Within SCAN, a (11-20) slab of Zn5Se4Te (R3m) (4.0 Å film) is found to have a calculated smallest direct gap of 2.854 eV.

A (001) slab of rock-salt yttrium(III) nitride (Fm-3m) (7.4 Å film) was studied in HSE06@PBE, where its calculated smallest direct gap equals 1.475 eV. As measured, bulk YN (Fm-3m) has a smallest direct gap of 1.45 eV (powder, optical absorption edge).

A (010) slab of Na2Bi2S3Te (Cm) (8.3 Å film) was studied in PBE0@PBE, where its calculated smallest direct gap equals 3.078 eV.

A sheet of alpha-GeSe (Pnma) (1 layer) was studied in HSE06@PBE, where its calculated smallest direct gap equals 1.512 eV. As measured, GeSe (Pnma) has a smallest direct gap of 1.52 eV (nanostructure, 4 layers, diffuse reflectance).